C5H5Cl3Ti (P21/m) (at 1.5 GPa) was studied in rVV10, where its volume equals 12.8 Å³/atom. As measured, C5H5Cl3Ti (P21/m) at ambient pressure has a volume of 14.71 Å³/atom (296 K, diffraction).